Simulation summary

Q: What does DFT-PBE give for Zr3Fe8Al (R3m)?
A: The maximum atom-resolved spin moment is 1.910 μB.

Q: What does MS2 give for monoclinic MnBr2 (C2/m) (+1.6% biaxial strain in (001), no Poisson relaxation)?
A: The maximum atom-resolved spin moment is 4.487 μB.
Measurements on unstrained MnBr2 (CdI2 type, P-3m1) find an ordered moment of 5 μB (for Mn).

Q: What does r2SCAN+rVV10 give for rhombohedral ordered Sn0.5Ge0.5P (R3m)?
A: The hole effective mass (harmonic mean over directions) is 0.320 mₑ.

Task: estimate the PBE+D3(BJ) result for t-Se ((0001) in-plane biaxial strain of -1.6%).
Answer: frequency of the lowest Γ-point optical mode (negative values denote imaginary frequencies) 129.2 1/cm

Task: estimate the SCAN result for cubic CoTa2 (Fm-3m).
Answer: V/N 17 Å³ per atom
As measured, CoTa2 (I4/mcm) has a volume of 15.49 Å³/atom (diffraction).

Q: What does PET-MAD-S 1.6 (machine-learned potential) give for rhombohedral InBN2 (R3m)?
A: The frequency of the lowest Γ-point optical mode (negative values denote imaginary frequencies) is 163.0 1/cm.

Task: estimate the DFT (LDA) result for altaite (PbTe) ((110) in-plane biaxial strain of -0.5%) (remark: doubtful).
Answer: mean high-frequency relative permittivity 28.82 and polarization-averaged long-wavelength refractive index 5.369
Experimentally, unstrained PbTe (Fm-3m) has an electronic permittivity of 33 (approximate value) and a refractive index of 5.5 (infrared, over 3.5-40 um).

Task: estimate the CHGNet 0.3.0 (machine-learned potential) result for α-Cr.
Answer: V/N 12 Å³ per atom
In experiments on it, the volume is 11.99 Å³/atom (diffraction).